DFT results

1. gallium aluminum phosphide (GaAl₂P₃) in P3m1, #156, -0.8% uniaxial strain along [0001]: r²SCAN lattice constant a 3.871 Å, lattice constant c 9.387 Å, density 2.953 g/cm³, mean distance to the nearest neighbour 2.357 Å, shortest distance from Al to its first shell of neighbours 2.354 Å, longest distance from Al to its first shell of neighbours 2.365 Å
2. calcium magnesium selenide (Ca₄MgSe₅) in R3̄m, #166: r²SCAN lattice constant a 4.131 Å, lattice constant c 50.64 Å, density 3.857 g/cm³, mean distance to the nearest neighbour 2.908 Å
3. HfZrS3Te in P3m1: rVV10 lattice constant a 3.756 Å, lattice constant c 12.21 Å, density 5.492 g/cm³, mean distance to the nearest neighbour 2.636 Å
4. IrRh₃ intermetallic in I4/mmm, #139: r²SCAN lattice constant a 3.808 Å, lattice constant c 7.623 Å, density 15.05 g/cm³, mean distance to the nearest neighbour 2.693 Å
5. F₃Li₃MoO₃ in R3, #146, +1% biaxial strain in the (0001) plane: r²SCAN lattice constant a 5.091 Å, lattice constant c 13.80 Å, density 3.567 g/cm³, mean distance to the nearest neighbour 1.894 Å, shortest distance from F to its first shell of neighbours 1.975 Å, longest distance from F to its first shell of neighbours 2.132 Å
6. magnesium zirconium nitride (Mg₂ZrN₂) in P3̄m1, #164, -3% uniaxial strain along [0001]: r²SCAN lattice constant a 3.205 Å, lattice constant c 7.499 Å, density 4.178 g/cm³, mean distance to the nearest neighbour 2.229 Å, shortest distance from Mg to its first shell of neighbours 2.228 Å, longest distance from Mg to its first shell of neighbours 2.228 Å
7. BN (boron nitride) in P6̄m2, #187, -3% uniaxial strain along [1-100]: r2SCAN+rVV10 lattice constant a 2.449 Å, density 2.397 g/cm³, mean distance to the nearest neighbour 1.413 Å, shortest distance from B to its first shell of neighbours 1.413 Å, longest distance from B to its first shell of neighbours 1.435 Å, mean transverse strain 0.306 % [measured: unstrained BN (phase not stated): density 2.27 g/cm³ (theoretical full density, non-cubic form); unstrained BN (α, hexagonal, P-6m2): a = 2.504, c = 6.661 Å]
8. BaLaN in P4/nmm: GGA-PBEsol lattice constant a 4.550 Å, lattice constant c 8.753 Å, density 5.319 g/cm³, mean distance to the nearest neighbour 2.855 Å, mean distance from La to its 4 nearest neighbours 2.430 Å
9. KCdSb in P4/nmm: GGA-PBEsol lattice constant a 4.766 Å, lattice constant c 8.222 Å, density 4.860 g/cm³, mean distance to the nearest neighbour 3.145 Å [measured: a = 4.778, c = 8.277 Å (tetragonal, powder XRD)]
10. scandium nickel boride (ScNi₃B₂) in P6/mmm, #191: r²SCAN lattice constant a 4.834 Å, lattice constant c 3.058 Å, density 6.510 g/cm³, mean distance to the nearest neighbour 2.190 Å, mean distance from Ni to its 4 nearest neighbours 2.070 Å
11. SnGe3 in Cmcm: r²SCAN lattice constant a 8.356 Å, lattice constant b 11.84 Å, lattice constant c 4.169 Å, density 5.422 g/cm³, mean distance to the nearest neighbour 2.499 Å
12. Ta₄NbW intermetallic in C2/m, #12, +1.6% biaxial strain in the (010) plane: r²SCAN lattice constant a 10.56 Å, lattice constant b 3.211 Å, lattice constant c 6.683 Å, density 15.47 g/cm³, mean distance to the nearest neighbour 2.810 Å, shortest distance from Nb to its first shell of neighbours 2.847 Å
13. Ga3AlPAs3 in Pmm2: r²SCAN lattice constant a 3.974 Å, lattice constant b 3.974 Å, lattice constant c 11.22 Å, density 4.609 g/cm³, mean distance to the nearest neighbour 2.425 Å, shortest distance from Ga to its first shell of neighbours 2.395 Å
14. barium silver vanadium sulfide (BaAg₂VS₄) in I222, #23: r²SCAN lattice constant a 6.602 Å, lattice constant b 7.078 Å, lattice constant c 8.085 Å, density 4.679 g/cm³, mean distance to the nearest neighbour 2.420 Å
15. Cs4H2ClBr in P2/m, at 6 GPa: HSE06 lattice constant a 7.853 Å, lattice constant b 4.221 Å, lattice constant c 7.351 Å, density 4.650 g/cm³, mean distance to the nearest neighbour 2.966 Å, mean distance from the Cs site to its 6 nearest neighbours 3.088 Å
16. ClHK₂O in P2₁/m, #11, -1% uniaxial strain along [001]: r²SCAN lattice constant a 6.397 Å, lattice constant b 4.223 Å, lattice constant c 8.081 Å, density 2.081 g/cm³, mean distance to the nearest neighbour 2.025 Å, shortest distance from Cl to its first shell of neighbours 2.919 Å
17. FLaTe in P6₃/mmc, #194: r²SCAN lattice constant a 4.307 Å, lattice constant c 9.067 Å, density 6.509 g/cm³, mean distance to the nearest neighbour 2.779 Å, shortest distance from La to another atom 2.487 Å
18. Si5C2Ge3 in R3m, at 4 GPa: r²SCAN lattice constant a 3.526 Å, lattice constant c 44.47 Å, density 3.978 g/cm³, mean distance to the nearest neighbour 2.083 Å, shortest distance from Ge to its first shell of neighbours 2.261 Å, longest distance from Ge to its first shell of neighbours 2.347 Å
19. barium tin oxide (Ba₃Sn₂O₇) in Cmmm, #65: r²SCAN lattice constant a 4.161 Å, lattice constant b 22.30 Å, lattice constant c 4.072 Å, density 6.691 g/cm³, mean distance to the nearest neighbour 2.252 Å
20. Ni3Sn-type InNi₃: r²SCAN lattice constant a 5.288 Å, lattice constant c 4.184 Å, density 9.534 g/cm³, mean distance to the nearest neighbour 2.518 Å, mean distance from In to its 12 nearest neighbours 2.647 Å [measured: a = 5.32, c = 4.24 Å (Ni3Sn type)]
21. MgZn3Se3Te in P3m1: r²SCAN lattice constant a 4.134 Å, lattice constant c 13.56 Å, density 4.840 g/cm³, mean distance to the nearest neighbour 2.497 Å
22. cubic gallium phosphide: r²SCAN lattice constant a 5.448 Å, density 4.135 g/cm³, mean distance to the nearest neighbour 2.359 Å, shortest distance from Ga to another atom 2.359 Å [measured: a = 5.451 Å (zincblende, 300 K), density 4130 kg/m³ (cubic -43m)]
23. CdS₂Te₃Zn₄ in R3m, #160, -1.6% biaxial strain in the (10-10) plane: HSE06 lattice constant a 4.242 Å, lattice constant c 50.68 Å, density 5.258 g/cm³, mean distance to the nearest neighbour 2.475 Å, shortest distance from S to its first shell of neighbours 2.321 Å, longest distance from S to its first shell of neighbours 2.559 Å
24. hexagonal gallium(III) sulfide in P6₁, #169, -1% biaxial strain in the (11-20) plane: GGA-PBEsol lattice constant a 6.368 Å, lattice constant c 17.84 Å, density 3.718 g/cm³, longest distance from Ga to its first shell of neighbours 2.327 Å, strain normal to the (11-20) plane 0.590 % [measured: unstrained Ga2S3 (P61): a = 6.385, c = 18.04 Å (diffraction structure determination); unstrained Ga2S3 (monoclinic, wurtzite superstructure, Cc): density 3.77 g/cm³]
25. Ga₂In₂S₃Se in R3m, #160: r2SCAN+D3(BJ) lattice constant a 3.774 Å, lattice constant c 48.15 Å, density 4.565 g/cm³, mean distance to the nearest neighbour 2.457 Å, shortest distance from In to its first shell of neighbours 2.498 Å, longest distance from In to its first shell of neighbours 2.786 Å
26. CdZn4S3Te2 in R3m, -0.75% biaxial strain in the (11-20) plane: HSE06 lattice constant a 4.091 Å, lattice constant c 50.05 Å, density 4.946 g/cm³, mean distance to the nearest neighbour 2.413 Å, shortest distance from Zn to its first shell of neighbours 2.321 Å, longest distance from Zn to its first shell of neighbours 2.642 Å
27. calcite calcium carbonate in R3̄c, #167, at 7.5 GPa: r²SCAN lattice constant a 4.966 Å, lattice constant c 16.01 Å, density 2.917 g/cm³, mean distance to the nearest neighbour 1.487 Å, shortest distance from C to its first shell of neighbours 1.285 Å, longest distance from C to its first shell of neighbours 1.285 Å [measured: CaCO3 (R-3c) at ambient pressure: density 2.7102 g/cm³ (293 K, given as specific gravity); CaCO3 (calcite, R-3c) at ambient pressure: a = 4.99, c = 17 Å]
28. InAl2BN4 in P-42m: r²SCAN lattice constant a 4.381 Å, lattice constant c 4.273 Å, density 4.771 g/cm³, mean distance to the nearest neighbour 1.778 Å, shortest distance from Al to its first shell of neighbours 1.912 Å, longest distance from Al to its first shell of neighbours 1.912 Å
29. As₂OS₂ in Cmc2₁, #36: r2SCAN+D3(BJ) lattice constant a 3.418 Å, lattice constant b 15.20 Å, lattice constant c 7.776 Å, density 3.780 g/cm³, mean distance to the nearest neighbour 2.087 Å
30. B1 barium oxide, at 2 GPa: r²SCAN lattice constant a 5.498 Å, density 6.128 g/cm³, mean distance to the nearest neighbour 2.749 Å, shortest distance from Ba to its first shell of neighbours 2.749 Å, longest distance from Ba to its first shell of neighbours 2.749 Å, change in volume -2.461 % [measured: BaO (Fm-3m) at ambient pressure: density 5.992 g/cm³; BaO (NaCl type, Fm-3m) at ambient pressure: a = 5.539 Å (298 K)]
31. As₂Cr₃O₂Sr₂ in I4̄m2, #119: r²SCAN lattice constant a 4.052 Å, lattice constant c 18.59 Å, density 5.581 g/cm³, mean distance to the nearest neighbour 2.383 Å, shortest distance from Cr to its first shell of neighbours 2.026 Å, longest distance from Cr to its first shell of neighbours 2.540 Å
32. Hf₄SSe in P6̄m2, #187: r²SCAN lattice constant a 3.410 Å, lattice constant c 11.98 Å, density 11.35 g/cm³, mean distance to the nearest neighbour 2.694 Å